Q: What does GLLB-SC give for InAlO<sub>3</sub> [R3, rhombohedral] (+1.5% equibiaxial strain in (0001)) (remark: doubtful)?
A: The orientationally averaged effective hole mass (harmonic average) is 3.108 mₑ.

Task: estimate the DFT-PBEsol result for InAlPSb [Pmm2] (+1.2% uniaxial strain along [001]).
Answer: maximum first-shell bond length around aluminum 2.638 Å and mean transverse normal strain -0.402 %

Task: estimate the DFT (LDA) result for rubidium telluride (Rb<sub>2</sub>Te) [Fm-3m, cubic].
Answer: modulus of rigidity (Hill average) 5.84 GPa, VRH Young's modulus 15.52 GPa, C<sub>11</sub> 23.31 GPa, C<sub>12</sub> 10.99 GPa and C<sub>44</sub> 5.63 GPa

Task: estimate the DFT (LDA) result for zirconium titanate (ZrTiO<sub>4</sub>) [Pmn2<sub>1</sub>, orthorhombic] (-2% equibiaxial strain in (001)).
Answer: calculated band gap 3.63 eV
Measurements on unstrained ZrTiO4 (alloy, Pbcn) find a band gap of 3.65 eV (diffuse reflectance at room temperature).

Task: estimate the DFT (r2SCAN) result for KCrAs<sub>2</sub>O<sub>7</sub> [C2, monoclinic].
Answer: maximum local spin moment 2.852 Bohr magnetons

Q: What does DFT-PBEsol give for GST-225 (Ge<sub>2</sub>Sb<sub>2</sub>Te<sub>5</sub>) [Cm, monoclinic] (under uniaxial strain of +1% in the [001] direction)?
A: The calculated band gap is 0.00 eV.
Experimentally, unstrained Ge2Sb2Te5 (hexagonal, P-3m1) has an optical gap of 0.5 eV.

Task: estimate the r²SCAN+D3(BJ) result for W2Mo2Se7Te [Pm].
Answer: calculated band gap 0.94 eV

Q: What does r²SCAN+rVV10 give for NaAl<sub>2</sub>As<sub>2</sub> [R-3m, rhombohedral]?
A: The V/N is 22.0 Å³/atom.

Task: estimate the DFT-PBE result for Zr<sub>4</sub>CN<sub>3</sub> [Cmmm, orthorhombic] (-0.75% equibiaxial strain in (001)).
Answer: DOS within ~0.2 eV of E<sub>F</sub> 0.288 states/eV per atom, E<sub>strain</sub> 2.265 meV per atom and mean in-plane stress σ<sub>∥</sub> (positive = tensile) -3.798 GPa

Q: What does PBE+D3 give for MgGeSn<sub>2</sub>N<sub>4</sub> [C2, monoclinic] (+3% [001]/[010] shear strain)?
A: The effective mass of electrons is 0.49 mₑ.

Task: estimate the EAM (force field) result for Pt [Fm-3m].
Answer: bulk modulus K 281 GPa
When it is measured, the bulk modulus is 278.3 GPa (fcc).

Task: estimate the DFT-PBEsol result for Sc3In2GaN6 [R3].
Answer: V/N 14.0 Å³/atom

Q: What does GFN1-xTB (tight binding) give for Sn<sub>2</sub>Si<sub>3</sub> [Cm, monoclinic] (-1% equibiaxial strain in (001))?
A: The E<sub>strain</sub> is 1.765 meV per atom and the mean in-plane stress σ<sub>∥</sub> (positive = tensile) is -1.043 GPa.

Task: estimate the PET-OMat-S (machine-learned potential) result for Mn<sub>2</sub>Fe<sub>5</sub>Pt [Amm2, orthorhombic].
Answer: minimum optical phonon frequency ω<sub>min</sub> at the Γ point (imaginary modes negative) 105.2 cm^-1

Q: What does DFT (LDA) give for YZr3 [Pm-3m]?
A: The calculated band gap is 0.00 eV.

Task: estimate the DFT-PBEsol result for CuGa<sub>2</sub>Al<sub>3</sub>O<sub>8</sub> [Cm, monoclinic].
Answer: a-axis lattice constant 19.95 Å, b 2.979 Å, c 5.053 Å, crystallographic density D<sub>x</sub> 4.562 g cm⁻³, mean NN distance 1.829 Å and interaxial angle β in the conventional cell 93.11 degrees

Q: What does DFT-PBEsol give for Na2S [P63/mmc]?
A: The crystallographic density D<sub>x</sub> is 2.159 g cm⁻³, the mean NN distance is 2.824 Å, the a-axis lattice constant is 4.632 Å, the c is 6.462 Å and the average first-shell bond length around the Na site is 3.057 Å.
As measured, Na2S (Fm-3m) has a density of 1.86 g/cm³ (printed as specific gravity).

Q: What does PET-OMat-S (machine-learned potential) give for TaWS8 [P422]?
A: The ΔH<sub>f</sub> is -0.35 eV/atom.

Q: What does DFT-PBEsol give for InH<sub>2</sub>F [P4/mmm, tetragonal] (-0.5% equibiaxial strain in (001))?
A: The strain perpendicular to the (001) plane is 0.039 %.

Task: estimate the DFT (r2SCAN) result for AlPO4 [I-4] (+2% biaxial strain in the (001) plane).
Answer: low-frequency dielectric constant 3.6
When unstrained AlPO4 (phase not stated) is measured, the static permittivity is 3 (microwave dielectric ceramic).

Q: What does DFT (r2SCAN) give for hexagonal cadmium sulphide?
A: The calculated band gap is 1.61 eV.
In experiments on it, the band gap is 2.4 eV (bulk).

Q: What does DFT-PBE give for WSe3 [Pm-3m]?
A: The DOS within ~0.2 eV of E<sub>F</sub> is 0.730 states/eV per atom and the mean carrier speed at the Fermi energy is 5.687 10⁵ m/s.

Q: What does MACE-MPA-0 (machine-learned potential) give for Tl<sub>3</sub>AsO<sub>3</sub> [R3m, rhombohedral]?
A: The minimum optical phonon frequency ω<sub>min</sub> at the Γ point (imaginary modes negative) is -46.16 cm^-1.

Task: estimate the PBE+D3(BJ) result for MoReS<sub>3</sub>Se [P-6m2, hexagonal].
Answer: a-axis lattice constant 3.138 Å, c 24.69 Å, crystallographic density D<sub>x</sub> 7.213 g cm⁻³ and mean NN distance 2.418 Å